Relaxed structures from a DFT study of Au on C's site in Si2CN4 (Aea2)

They can include metastable forms and reference structures, such as a clean host or a free molecule. Learned potentials proposed many of the starting structures, and made any amorphous part.

A periodic cell (AuC23N96Si48, charge -1, atomic moments summing to 1.5 μB), relaxed in r2SCAN:
168
Lattice="0 -13.9259 0 0 0 -14.5487 10.9346 -6.963 -7.2743" pbc="T T T"
Au 10.476 -7.211 -21.288
N 10.249 -17.074 -21.078
N 9.757 -8.902 -20.857
Si 8.83 -9.849 -19.586
Si 7.659 -18.228 -19.371
Si 10.371 -16.766 -19.396
N 10.647 -15.135 -19.072
C 8.081 -7.128 -19.004
N 7.95 -5.915 -19.028
N 8.189 -8.323 -18.898
N 8.881 -17.22 -18.66
N 7.531 -10.795 -18.692
N 10.258 -10.335 -18.638
Si 8.724 -16.772 -17.005
Si 7.701 -11.107 -17.031
Si 10.418 -9.834 -17.023
Si 4.993 -9.739 -17.021
Si 5.981 -4.12 -16.959
N 8.351 -15.14 -16.794
C 8.197 -13.941 -16.776
N 10.798 -8.186 -16.841
N 5.37 -8.116 -16.759
N 8.037 -12.748 -16.695
C 5.471 -6.918 -16.725
N 5.562 -5.718 -16.618
N 6.191 -10.714 -16.256
N 3.479 -10.072 -16.26
N 7.505 -17.71 -16.221
N 10.242 -17.127 -16.248
N 8.925 -10.172 -16.232
N 4.793 -3.1 -16.222
Si 7.659 -18.064 -14.551
Si 10.395 -16.735 -14.58
Si 6.03 -11.049 -14.58
Si 0.607 -10.924 -14.595
Si 8.774 -9.778 -14.576
Si 3.338 -9.664 -14.594
Si 2.27 -4.062 -14.56
Si 4.954 -16.667 -14.544
N 0.292 -12.551 -14.433
N 3.024 -8.029 -14.374
C 2.936 -6.829 -14.409
N 2.877 -5.627 -14.394
N 5.388 -15.059 -14.281
N 10.749 -15.097 -14.342
C 5.499 -13.859 -14.32
N 5.613 -12.661 -14.295
N 8.405 -8.143 -14.331
C 8.206 -6.955 -14.33
N 8.002 -5.767 -14.266
N 6.152 -17.667 -13.802
N 8.89 -17.105 -13.815
N 7.548 -10.725 -13.82
N 2.089 -10.54 -13.814
N 4.83 -10.057 -13.831
N 10.277 -10.12 -13.787
N 0.744 -3.941 -13.797
N 3.427 -3.035 -13.785
Si 2.221 -11.023 -12.173
Si 8.721 -16.748 -12.14
Si 7.674 -11.101 -12.149
Si 10.399 -9.76 -12.106
Si 4.953 -9.727 -12.149
Si 0.618 -4.227 -12.095
Si 5.997 -4.107 -12.129
Si 3.298 -2.726 -12.095
N 2.615 -12.655 -12.007
C 10.912 -20.853 -11.873
N 8.284 -15.137 -11.886
C 8.146 -13.939 -11.92
C 2.781 -13.842 -11.918
N 7.995 -12.744 -11.899
N 5.324 -8.109 -11.852
C 5.446 -6.911 -11.893
N 5.558 -5.713 -11.87
N 2.963 -15.028 -11.771
N 10.707 -8.116 -11.832
C 0.082 -7.025 -11.824
N 0.473 -5.886 -11.783
N 7.532 -17.749 -11.385
N 10.247 -17.062 -11.395
N 0.707 -10.725 -11.399
N 6.163 -10.704 -11.42
N 8.9 -10.184 -11.357
N 3.44 -10.085 -11.391
N 2.105 -3.728 -11.359
N 4.823 -3.105 -11.364
Si 5.935 -11.142 -9.777
Si 7.676 -18.168 -9.717
Si 4.993 -16.727 -9.677
Si 10.357 -16.687 -9.719
N 5.348 -12.733 -9.716
Si 0.539 -11.122 -9.731
Si 8.686 -9.908 -9.66
Si 3.264 -9.751 -9.713
Si 2.256 -4.104 -9.686
C 5.394 -13.928 -9.552
C 0.024 -0.029 -9.558
N 10.487 -15.019 -9.464
C 10.902 -13.885 -9.478
N 0.194 -12.758 -9.488
C 8.122 -7.093 -9.473
C 2.776 -6.926 -9.456
N 7.973 -5.894 -9.503
N 5.426 -15.12 -9.352
N 8.248 -8.291 -9.398
N 2.882 -8.129 -9.421
N 2.674 -5.725 -9.428
N 6.175 -17.759 -8.95
N 8.904 -17.228 -8.951
N 7.46 -10.939 -8.987
N 2.047 -10.734 -8.974
N 4.782 -10.131 -8.979
N 10.202 -10.271 -8.905
N 0.735 -3.77 -8.938
N 3.466 -3.131 -8.934
N 7.206 -13.178 -7.381
Si 8.71 -16.893 -7.269
Si 7.481 -11.5 -7.335
Si 2.198 -11.082 -7.295
Si 4.946 -9.811 -7.295
Si 5.995 -4.211 -7.275
Si 0.568 -4.119 -7.266
Si 3.312 -2.787 -7.257
C 7.747 -14.239 -7.186
Si 10.195 -10.294 -7.179
C 0.012 -6.943 -7.057
N 2.961 -15.085 -6.974
C 2.765 -13.896 -7.027
N 2.566 -12.707 -7.017
N 5.365 -8.204 -6.994
C 5.431 -7.003 -7.049
N 0.209 -5.754 -6.985
N 5.479 -5.798 -7.043
N 8.243 -15.309 -6.949
N 3.407 -10.099 -6.561
N 7.534 -17.913 -6.521
N 8.85 -11.086 -6.46
N 6.102 -10.821 -6.545
N 0.684 -10.721 -6.543
N 2.081 -3.748 -6.514
N 4.829 -3.172 -6.524
Si 0.539 -11.07 -4.862
Si 3.286 -9.734 -4.886
Si 4.984 -16.733 -4.849
Si 6.014 -11.111 -4.849
Si 2.232 -4.09 -4.836
N 5.409 -15.125 -4.586
C 5.476 -13.918 -4.592
N 0.175 -12.699 -4.584
N 2.911 -8.103 -4.626
C 2.765 -6.907 -4.62
N 2.616 -5.711 -4.553
N 5.539 -12.717 -4.531
N 6.15 -17.752 -4.095
N 2.061 -10.693 -4.134
N 4.798 -10.099 -4.138
N 0.712 -3.732 -4.087
N 3.447 -3.108 -4.102
Si 2.227 -10.995 -2.451
Si 0.575 -4.119 -2.415
Si 3.288 -2.714 -2.433
N 2.965 -14.999 -2.198
C 2.735 -13.815 -2.198
N 0.373 -5.785 -2.164
N 2.507 -12.633 -2.144
N 0.754 -10.512 -1.708
N 2.059 -3.654 -1.672

A periodic cell (AuC23N96Si48, charge +1), relaxed in r2SCAN with forces of up to 0.11 eV/Å left:
168
Lattice="0 -13.9259 0 0 0 -14.5487 10.9346 -6.963 -7.2743" pbc="T T T"
N 10.642 -8.671 -21.476
Au 10.933 -6.967 -21.395
N 10.184 -16.853 -21.059
Si 7.641 -18.239 -19.375
Si 8.719 -9.969 -19.429
N 8.339 -8.32 -19.372
Si 10.31 -16.685 -19.34
C 8.153 -7.136 -19.232
N 7.981 -5.95 -19.068
N 10.519 -15.059 -18.954
N 10.249 -10.252 -18.679
N 8.846 -17.237 -18.64
N 7.488 -10.867 -18.639
Si 8.673 -16.835 -16.968
Si 7.675 -11.188 -16.957
Si 4.993 -9.787 -17.011
Si 10.403 -9.803 -17.011
N 10.694 -8.145 -16.854
Si 5.94 -4.181 -16.95
N 5.46 -8.18 -16.795
N 8.254 -15.213 -16.742
C 8.148 -14.013 -16.727
N 8.037 -12.811 -16.655
C 5.467 -6.975 -16.742
N 5.476 -5.774 -16.627
N 7.473 -17.81 -16.213
N 10.208 -17.148 -16.241
N 6.166 -10.783 -16.224
N 8.909 -10.205 -16.244
N 3.473 -10.086 -16.243
N 4.777 -3.117 -16.225
Si 4.958 -16.665 -14.551
Si 10.364 -16.748 -14.571
Si 0.596 -10.588 -14.557
Si 8.762 -9.811 -14.57
Si 3.393 -9.608 -14.597
Si 2.31 -4.045 -14.563
Si 7.624 -18.12 -14.529
Si 6.011 -11.08 -14.537
N 3.156 -7.96 -14.458
C 3.042 -6.767 -14.433
N 2.972 -5.569 -14.361
N 5.445 -15.074 -14.306
N 10.694 -15.105 -14.34
C 5.5 -13.872 -14.292
N 8.391 -8.182 -14.341
C 8.17 -6.999 -14.298
N 5.557 -12.67 -14.21
N 0.294 -12.225 -14.212
N 7.946 -5.817 -14.193
N 6.113 -17.7 -13.794
N 8.858 -17.141 -13.818
N 7.545 -10.771 -13.81
N 2.073 -10.345 -13.775
N 10.272 -10.156 -13.807
N 4.839 -10.049 -13.801
N 0.752 -4.042 -13.787
N 3.404 -2.957 -13.795
Si 8.69 -16.764 -12.151
Si 2.216 -10.922 -12.153
N 2.596 -12.569 -12.091
Si 7.676 -11.125 -12.133
Si 10.416 -9.786 -12.133
Si 4.976 -9.707 -12.119
Si 0.626 -4.207 -12.067
Si 5.956 -4.102 -12.115
Si 3.293 -2.649 -12.1
C 2.78 -13.753 -11.953
C 10.933 -20.883 -11.885
N 8.255 -15.15 -11.912
C 8.144 -13.95 -11.901
N 10.778 -8.155 -11.854
C 5.445 -6.898 -11.856
N 2.95 -14.94 -11.791
N 8.028 -12.75 -11.826
N 5.406 -8.103 -11.829
N 5.481 -5.694 -11.816
C 0 -6.965 -11.713
N 0.416 -5.833 -11.679
N 7.503 -17.763 -11.385
N 10.217 -17.083 -11.398
N 4.804 -16.983 -11.367
N 6.16 -10.723 -11.399
N 0.686 -10.639 -11.403
N 8.901 -10.164 -11.38
N 3.445 -10.021 -11.365
N 2.088 -3.652 -11.365
Si 7.652 -18.176 -9.721
Si 4.994 -16.702 -9.675
Si 10.297 -16.662 -9.743
Si 0.532 -11.085 -9.734
Si 5.94 -11.095 -9.739
Si 8.736 -9.888 -9.694
Si 3.258 -9.697 -9.684
Si 2.262 -4.051 -9.692
N 0.24 -12.743 -9.572
C 0 0.001 -9.593
N 10.375 -14.991 -9.467
C 5.468 -13.908 -9.47
N 5.472 -12.703 -9.529
C 2.785 -6.872 -9.451
N 7.97 -5.901 -9.488
N 2.682 -5.672 -9.463
N 2.894 -8.074 -9.384
C 8.249 -7.074 -9.447
N 5.462 -15.109 -9.35
N 8.55 -8.242 -9.335
N 6.158 -17.765 -8.95
N 7.459 -10.795 -8.97
N 2.026 -10.681 -8.968
N 10.204 -10.468 -8.96
N 4.767 -10.101 -8.95
N 0.726 -3.737 -8.966
N 8.881 -17.237 -8.942
N 3.461 -3.073 -8.939
Si 8.626 -16.841 -7.284
Si 7.537 -11.278 -7.326
Si 2.172 -11.071 -7.293
Si 10.338 -10.305 -7.281
Si 4.923 -9.802 -7.264
Si 5.976 -4.219 -7.277
Si 0.571 -4.134 -7.295
Si 3.312 -2.761 -7.255
C 7.889 -14.12 -7.157
N 7.759 -12.93 -7.204
N 7.973 -15.315 -7.062
N 2.541 -12.7 -7.062
C -0.001 -6.959 -7.088
N 0.238 -5.776 -7.059
C 2.764 -13.883 -7.022
C 5.432 -7.011 -7.02
N 5.484 -5.808 -7.033
N 2.99 -15.064 -6.92
N 5.379 -8.212 -6.939
N 7.53 -17.931 -6.522
N 6.095 -10.833 -6.526
N 0.662 -10.724 -6.532
N 8.861 -10.552 -6.501
N 3.391 -10.111 -6.535
N 2.076 -3.739 -6.543
N 4.823 -3.181 -6.521
Si 0.517 -11.093 -4.857
Si 3.259 -9.754 -4.858
Si 2.244 -4.115 -4.876
Si 4.98 -16.78 -4.841
Si 5.957 -11.176 -4.844
C 5.489 -13.985 -4.583
N 5.523 -12.779 -4.556
N 0.154 -12.723 -4.577
N 2.911 -8.128 -4.554
C 2.791 -6.928 -4.626
N 2.677 -5.729 -4.635
N 5.457 -15.188 -4.543
N 6.131 -17.827 -4.093
N 2.032 -10.713 -4.106
N 4.775 -10.157 -4.123
N 0.715 -3.796 -4.124
N 3.432 -3.117 -4.111
Si 0.637 -4.216 -2.47
Si 2.197 -10.992 -2.421
Si 3.283 -2.704 -2.447
N 2.97 -14.977 -2.214
C 2.689 -13.806 -2.175
C 0.001 -6.958 -2.225
N 0.562 -5.888 -2.194
N 2.385 -12.638 -2.064
N 0.728 -10.416 -1.686
N 2.052 -3.639 -1.669

A periodic cell (AuC23N96Si48, charge -3), relaxed in r2SCAN:
168
Lattice="0 -13.9259 0 0 0 -14.5487 10.9346 -6.963 -7.2743" pbc="T T T"
N 10.228 -17.123 -21.083
N 9.757 -8.597 -20.903
Si 8.912 -9.59 -19.646
Si 7.645 -18.117 -19.356
Si 10.373 -16.742 -19.409
N 10.636 -15.089 -19.152
N 7.897 -5.786 -18.953
C 8.139 -6.978 -18.906
N 8.322 -8.156 -18.754
N 8.849 -17.1 -18.652
N 7.546 -10.609 -18.731
N 10.273 -10.194 -18.64
Si 7.718 -11.011 -17.096
Si 4.993 -9.726 -17.051
Si 8.711 -16.701 -16.988
Si 10.436 -9.783 -17.012
Si 5.971 -4.095 -16.968
N 5.465 -8.105 -16.908
C 8.215 -13.866 -16.817
N 8.094 -12.668 -16.845
C 10.932 -6.962 -16.751
C 5.511 -6.908 -16.813
N 8.333 -15.07 -16.723
N 10.874 -8.168 -16.702
N 5.551 -5.707 -16.669
N 6.198 -10.703 -16.285
N 3.467 -10.001 -16.277
N 7.488 -17.662 -16.22
N 10.217 -17.085 -16.224
N 8.929 -10.117 -16.235
N 4.769 -3.112 -16.212
Si 7.655 -18.068 -14.562
Si 10.378 -16.749 -14.552
Si 6.035 -11.077 -14.618
Si 8.767 -9.784 -14.572
Si 3.39 -9.521 -14.6
N 3.581 -7.827 -14.591
Si 4.952 -16.703 -14.529
Si 0.74 -10.906 -14.465
Si 2.211 -4.034 -14.536
N 5.683 -12.716 -14.374
C 3.089 -6.738 -14.437
N 5.449 -15.112 -14.267
N 10.739 -15.117 -14.257
C 5.551 -13.911 -14.349
N 8.396 -8.157 -14.261
C 8.217 -6.967 -14.337
N 8.043 -5.774 -14.348
N 2.646 -5.635 -14.244
N 4.832 -10.135 -13.854
N 6.14 -17.738 -13.801
N 8.872 -17.116 -13.786
N 7.552 -10.759 -13.842
N 10.273 -10.142 -13.797
N 2.05 -10.03 -13.754
N 0.707 -3.765 -13.81
N 3.428 -3.055 -13.784
N 1.182 -12.286 -13.628
Au 0.004 -13.925 -13.539
Si 2.021 -11.299 -12.366
Si 7.668 -11.133 -12.169
Si 4.875 -9.868 -12.158
Si 8.719 -16.785 -12.103
Si 10.394 -9.794 -12.115
Si 5.999 -4.215 -12.13
Si 0.56 -4.141 -12.136
Si 3.294 -2.775 -12.084
C 8.179 -13.969 -11.906
N 8.039 -12.773 -11.935
C -0.001 -6.96 -11.909
C 5.449 -7.041 -11.903
N 0.298 -5.793 -11.873
N 5.656 -5.848 -11.905
N 8.319 -15.166 -11.821
N 5.248 -8.225 -11.841
N 10.731 -8.154 -11.848
N 3.061 -15.1 -11.692
C 2.797 -13.913 -11.63
N 2.596 -12.739 -11.467
N 3.391 -10.288 -11.455
N 7.521 -17.789 -11.374
N 10.242 -17.12 -11.358
N 6.155 -10.786 -11.436
N 0.66 -10.689 -11.365
N 8.888 -10.199 -11.382
N 2.084 -3.783 -11.378
N 4.809 -3.243 -11.363
Si 5.943 -11.171 -9.776
Si 3.218 -9.884 -9.82
Si 7.677 -18.156 -9.694
Si 4.966 -16.803 -9.693
Si 10.405 -16.773 -9.669
Si 0.497 -11.105 -9.738
Si 8.683 -9.871 -9.691
Si 2.223 -4.189 -9.717
N 5.472 -12.793 -9.631
N 2.847 -8.224 -9.574
C 5.427 -13.991 -9.538
N 8.207 -8.259 -9.498
C 8.135 -7.058 -9.478
C 2.72 -7.026 -9.549
N 2.598 -5.822 -9.458
N 5.39 -15.192 -9.395
N 10.719 -15.116 -9.424
C 10.933 -13.927 -9.448
N 0.056 -12.72 -9.43
N 8.038 -5.855 -9.427
N 8.887 -17.181 -8.951
N 7.468 -10.892 -9.004
N 2.003 -10.772 -8.96
N 4.738 -10.195 -9.011
N 0.717 -3.803 -8.951
N 6.166 -17.788 -8.937
N 10.213 -10.146 -8.937
N 3.448 -3.233 -8.946
Si 8.722 -16.864 -7.261
N 7.368 -13.067 -7.322
Si 7.546 -11.372 -7.327
Si 2.167 -11.11 -7.299
Si 4.901 -9.822 -7.343
Si 5.984 -4.197 -7.254
Si 0.556 -4.142 -7.28
Si 3.283 -2.827 -7.288
C 7.847 -14.16 -7.161
Si 10.195 -9.978 -7.19
N 2.9 -15.12 -7.069
C 2.719 -13.928 -7.064
N 5.256 -8.184 -7.099
C 5.385 -6.989 -7.073
N 8.275 -15.268 -6.961
N 2.533 -12.739 -6.993
C 0 -6.964 -7.022
N 0.195 -5.774 -6.991
N 5.485 -5.788 -6.99
N 6.103 -10.767 -6.58
N 3.384 -10.138 -6.567
N 7.509 -17.848 -6.509
N 8.883 -10.857 -6.482
N 0.662 -10.75 -6.522
N 2.063 -3.777 -6.514
N 4.796 -3.162 -6.527
Si 4.937 -16.684 -4.856
Si 6.062 -11.032 -4.883
Si 3.269 -9.764 -4.894
Si 0.54 -11.099 -4.839
Si 2.215 -4.11 -4.831
N 2.901 -8.122 -4.66
N 5.281 -15.052 -4.63
C 5.489 -13.859 -4.628
N 0.203 -12.739 -4.572
N 5.69 -12.675 -4.567
C 2.756 -6.927 -4.634
N 2.61 -5.73 -4.551
C -0.001 -0.002 -4.6
N 4.782 -10.114 -4.162
N 6.127 -17.656 -4.09
N 2.046 -10.695 -4.107
N 0.693 -3.773 -4.086
N 3.415 -3.109 -4.1
Si 2.252 -11.022 -2.415
Si 0.528 -4.118 -2.396
Si 3.26 -2.74 -2.42
N 2.904 -15.039 -2.157
C 2.802 -13.836 -2.204
N 2.726 -12.635 -2.221
N 0.212 -5.774 -2.152
N 0.722 -10.743 -1.663
N 2.046 -3.712 -1.677

A periodic cell (AuC23N96Si48, charge -2, atomic moments summing to 0.7 μB), relaxed in r2SCAN with forces of up to 0.17 eV/Å left:
168
Lattice="0 -13.9259 0 0 0 -14.5487 10.9346 -6.963 -7.2743" pbc="T T T"
Au 10.521 -7.261 -21.292
N 10.252 -17.211 -21.094
Si 8.834 -9.743 -19.576
Si 7.654 -18.182 -19.365
Si 10.387 -16.789 -19.442
N 10.711 -15.148 -19.203
N 7.906 -5.856 -18.986
C 8.17 -7.046 -18.88
N 8.883 -17.164 -18.67
N 7.517 -10.644 -18.69
N 8.394 -8.21 -18.686
N 10.257 -10.272 -18.629
Si 8.732 -16.714 -17.017
Si 7.704 -11.024 -17.044
Si 10.425 -9.798 -17.012
Si 4.96 -9.729 -17.018
Si 5.984 -4.09 -16.962
N 8.379 -15.072 -16.808
C 8.217 -13.872 -16.824
N 8.055 -12.679 -16.78
N 5.309 -8.091 -16.783
N 10.877 -8.176 -16.748
C 5.463 -6.898 -16.745
N 5.607 -5.704 -16.639
N 6.188 -10.675 -16.258
N 3.45 -10.075 -16.251
N 7.503 -17.642 -16.227
N 10.241 -17.085 -16.244
N 8.928 -10.122 -16.217
N 4.773 -3.108 -16.217
Si 7.657 -18.028 -14.563
Si 10.391 -16.719 -14.571
Si 0.621 -11.146 -14.58
Si 6.022 -11.041 -14.588
Si 3.301 -9.683 -14.581
Si 8.762 -9.749 -14.558
Si 4.934 -16.67 -14.543
N 0.727 -12.798 -14.543
Si 2.216 -4.054 -14.542
N 3.025 -8.035 -14.365
C 2.878 -6.84 -14.377
N 5.362 -15.059 -14.284
N 10.755 -15.087 -14.309
C 5.491 -13.861 -14.337
C 10.931 -13.893 -14.307
N 5.635 -12.665 -14.33
N 8.389 -8.117 -14.291
C 8.203 -6.926 -14.334
N 8.015 -5.735 -14.313
N 2.766 -5.643 -14.338
N 6.148 -17.658 -13.804
N 8.883 -17.081 -13.805
N 7.534 -10.709 -13.817
N 2.066 -10.552 -13.792
N 4.812 -10.071 -13.827
N 10.266 -10.1 -13.777
N 0.706 -3.848 -13.782
N 3.416 -3.057 -13.785
Si 2.212 -11.034 -12.163
Si 8.718 -16.745 -12.122
Si 7.667 -11.093 -12.147
Si 10.387 -9.758 -12.089
Si 4.943 -9.74 -12.145
Si 0.577 -4.198 -12.101
Si 5.986 -4.108 -12.134
Si 3.274 -2.74 -12.097
N 2.619 -12.661 -11.955
C 10.918 -20.855 -11.869
N 8.29 -15.131 -11.861
C 2.768 -13.853 -11.902
C 8.143 -13.935 -11.914
N 7.986 -12.74 -11.912
N 5.314 -8.117 -11.854
C 0.078 -7.018 -11.897
C 5.442 -6.921 -11.905
N 5.565 -5.723 -11.895
N 2.944 -15.042 -11.772
N 10.717 -8.119 -11.813
N 0.408 -5.862 -11.799
N 7.515 -17.744 -11.384
N 10.237 -17.08 -11.385
N 0.7 -10.731 -11.385
N 6.157 -10.71 -11.414
N 8.889 -10.183 -11.351
N 3.434 -10.094 -11.383
N 2.085 -3.745 -11.357
N 4.802 -3.121 -11.365
Si 5.939 -11.152 -9.766
Si 7.662 -18.169 -9.714
Si 10.385 -16.752 -9.695
Si 4.97 -16.741 -9.678
N 5.345 -12.74 -9.714
Si 0.522 -11.108 -9.722
Si 3.26 -9.765 -9.707
Si 2.229 -4.122 -9.687
C 5.372 -13.935 -9.555
Si 8.671 -9.912 -9.647
C 0.032 -13.938 -9.503
C 10.927 -13.93 -9.459
N 0.135 -12.732 -9.455
C 8.092 -7.095 -9.485
N 7.951 -5.894 -9.502
N 5.38 -15.129 -9.361
N 10.602 -15.092 -9.43
N 8.198 -8.295 -9.443
N 2.872 -8.145 -9.407
C 2.755 -6.943 -9.446
N 2.64 -5.744 -9.419
N 8.897 -17.238 -8.958
N 7.459 -10.96 -8.973
N 2.04 -10.748 -8.97
N 4.78 -10.14 -8.977
N 6.16 -17.757 -8.947
N 10.18 -10.27 -8.9
N 0.716 -3.778 -8.931
N 3.446 -3.156 -8.935
N 7.169 -13.229 -7.398
Si 8.734 -16.915 -7.271
Si 7.518 -11.547 -7.311
Si 2.192 -11.087 -7.292
Si 4.957 -9.818 -7.297
Si 5.982 -4.201 -7.267
Si 0.548 -4.109 -7.257
Si 3.291 -2.797 -7.263
C 7.767 -14.262 -7.199
Si 10.099 -10.28 -7.157
N 8.333 -15.302 -6.962
N 2.929 -15.094 -7.002
C 2.741 -13.904 -7.032
N 2.547 -12.714 -7.001
N 5.356 -8.202 -6.993
C 5.428 -7.001 -7.043
N 5.472 -5.794 -7.037
N 0.171 -5.738 -6.966
N 6.117 -10.828 -6.551
N 3.413 -10.115 -6.568
N 7.513 -17.883 -6.516
N 0.676 -10.719 -6.546
N 2.062 -3.748 -6.504
N 4.806 -3.167 -6.519
N 8.902 -11.264 -6.426
N 9.47 -8.897 -6.418
Si 0.532 -11.065 -4.864
Si 6.036 -11.068 -4.853
Si 3.276 -9.735 -4.897
Si 4.954 -16.706 -4.846
Si 2.209 -4.09 -4.823
N 2.934 -8.093 -4.663
N 5.311 -15.079 -4.604
C 5.497 -13.884 -4.59
N 0.18 -12.702 -4.602
C 2.763 -6.902 -4.634
N 5.674 -12.697 -4.505
N 2.593 -5.71 -4.549
N 6.145 -17.688 -4.091
N 2.036 -10.655 -4.14
N 4.78 -10.11 -4.136
N 0.691 -3.742 -4.073
N 3.424 -3.108 -4.096
Si 2.233 -11.036 -2.47
N 2.72 -12.649 -2.386
Si 0.54 -4.136 -2.396
Si 3.259 -2.735 -2.419
C 2.797 -13.842 -2.267
N 0.318 -5.805 -2.168
N 2.915 -15.037 -2.136
N 0.735 -10.67 -1.709
N 2.041 -3.696 -1.669

A periodic cell (AuC23N96Si48, atomic moments summing to 0.8 μB), relaxed in r2SCAN with forces of up to 0.12 eV/Å left:
168
Lattice="0 -13.9259 0 0 0 -14.5487 10.9346 -6.963 -7.2743" pbc="T T T"
Au 10.659 -7.185 -21.294
N 10.246 -17.094 -21.074
N 10.078 -8.867 -20.777
Si 8.813 -9.908 -19.549
Si 7.651 -18.238 -19.386
Si 10.373 -16.811 -19.383
N 8.096 -8.363 -19.198
C 8.044 -7.157 -19.178
N 10.67 -15.185 -19.06
N 7.961 -5.949 -19.091
N 8.882 -17.264 -18.66
N 7.542 -10.85 -18.679
N 10.255 -10.373 -18.643
Si 8.722 -16.813 -17.004
Si 7.697 -11.158 -17.01
Si 10.42 -9.865 -17.019
Si 5 -9.756 -17.016
Si 5.974 -4.139 -16.957
N 10.764 -8.207 -16.905
N 8.348 -15.179 -16.811
C 8.192 -13.983 -16.767
N 8.032 -12.791 -16.665
N 5.396 -8.14 -16.734
C 5.47 -6.938 -16.722
N 5.54 -5.737 -16.638
N 10.244 -17.159 -16.256
N 6.19 -10.743 -16.252
N 3.483 -10.085 -16.26
N 7.503 -17.747 -16.227
N 8.924 -10.2 -16.239
N 4.802 -3.1 -16.219
Si 7.659 -18.081 -14.551
Si 10.392 -16.738 -14.593
Si 6.032 -11.063 -14.572
Si 0.621 -10.843 -14.62
Si 8.77 -9.788 -14.581
Si 3.347 -9.675 -14.598
Si 2.297 -4.091 -14.575
Si 4.96 -16.673 -14.538
N 0.334 -12.519 -14.533
N 10.739 -15.094 -14.392
N 8.405 -8.154 -14.358
N 2.969 -8.052 -14.37
C 2.935 -6.851 -14.424
N 2.921 -5.649 -14.431
N 5.382 -15.065 -14.258
C 5.494 -13.866 -14.298
N 5.604 -12.666 -14.269
C 8.206 -6.966 -14.333
N 8.01 -5.778 -14.248
N 6.151 -17.681 -13.801
N 8.887 -17.105 -13.828
N 7.548 -10.733 -13.815
N 2.092 -10.561 -13.816
N 4.833 -10.059 -13.832
N 10.276 -10.119 -13.793
N 0.755 -4.013 -13.798
N 3.426 -3.053 -13.783
Si 8.717 -16.731 -12.159
Si 2.226 -11.059 -12.174
N 2.617 -12.697 -12.077
Si 7.684 -11.092 -12.141
Si 4.946 -9.731 -12.148
Si 10.407 -9.739 -12.115
Si 0.631 -4.273 -12.084
Si 6.005 -4.116 -12.127
Si 3.299 -2.757 -12.091
C 10.914 -20.83 -11.878
N 8.273 -15.12 -11.928
C 2.777 -13.881 -11.932
C 8.152 -13.92 -11.919
N 8.023 -12.723 -11.851
N 10.723 -8.096 -11.851
C 5.439 -6.917 -11.88
N 5.59 -5.725 -11.854
N 5.277 -8.11 -11.84
C 0.086 -7.07 -11.81
N 0.451 -5.923 -11.77
N 2.93 -15.065 -11.747
N 7.535 -17.731 -11.388
N 10.244 -17.034 -11.407
N 0.706 -10.783 -11.404
N 6.164 -10.698 -11.424
N 3.437 -10.124 -11.392
N 8.904 -10.148 -11.358
N 2.109 -3.77 -11.356
N 4.823 -3.122 -11.363
Si 5.936 -11.132 -9.783
Si 7.682 -18.147 -9.723
Si 4.994 -16.729 -9.68
Si 10.341 -16.642 -9.739
N 5.401 -12.733 -9.681
Si 0.542 -11.157 -9.724
Si 8.697 -9.876 -9.664
Si 3.253 -9.769 -9.716
Si 2.263 -4.124 -9.674
C 0.02 -0.058 -9.568
N 10.441 -14.973 -9.477
C 5.42 -13.93 -9.541
C 10.896 -13.856 -9.484
N 0.212 -12.795 -9.466
N 2.859 -8.145 -9.458
C 2.769 -6.942 -9.459
N 8.018 -5.867 -9.501
N 5.431 -15.124 -9.361
C 8.168 -7.063 -9.447
N 2.68 -5.741 -9.4
N 8.315 -8.258 -9.33
N 6.177 -17.761 -8.955
N 8.903 -17.197 -8.951
N 7.459 -10.894 -8.997
N 2.046 -10.758 -8.973
N 4.772 -10.136 -8.982
N 10.219 -10.265 -8.913
N 0.738 -3.782 -8.933
N 3.467 -3.134 -8.938
Si 7.467 -11.425 -7.354
Si 8.706 -16.88 -7.269
N 7.363 -13.107 -7.329
Si 2.197 -11.081 -7.287
Si 4.931 -9.805 -7.301
Si 5.992 -4.208 -7.282
Si 0.572 -4.127 -7.255
Si 3.317 -2.779 -7.262
Si 10.276 -10.275 -7.204
C 7.842 -14.197 -7.148
C 5.435 -7 -7.059
C 0.014 -6.945 -7.067
N 2.974 -15.076 -6.986
C 2.773 -13.888 -7.021
N 2.571 -12.7 -6.992
N 5.369 -8.201 -7.024
N 0.224 -5.76 -6.963
N 5.495 -5.797 -7.034
N 8.277 -15.294 -6.92
N 3.4 -10.084 -6.56
N 7.533 -17.904 -6.529
N 6.082 -10.823 -6.544
N 8.819 -10.847 -6.517
N 0.681 -10.714 -6.548
N 2.087 -3.74 -6.517
N 4.833 -3.169 -6.527
Si 4.996 -16.738 -4.851
Si 0.535 -11.051 -4.868
Si 3.293 -9.718 -4.884
Si 6.006 -11.127 -4.846
Si 2.243 -4.075 -4.839
N 5.458 -15.139 -4.587
C 5.488 -13.931 -4.594
N 0.163 -12.675 -4.569
N 2.947 -8.084 -4.617
C 2.783 -6.889 -4.613
N 5.517 -12.727 -4.536
N 2.621 -5.696 -4.547
N 6.151 -17.778 -4.098
N 2.058 -10.672 -4.14
N 4.806 -10.102 -4.138
N 0.72 -3.714 -4.092
N 3.456 -3.088 -4.106
Si 2.223 -10.981 -2.464
Si 0.598 -4.11 -2.428
Si 3.306 -2.695 -2.435
N 2.998 -14.974 -2.196
C 2.722 -13.801 -2.2
N 0.406 -5.773 -2.156
N 2.435 -12.629 -2.144
N 0.751 -10.456 -1.722
N 2.07 -3.632 -1.671
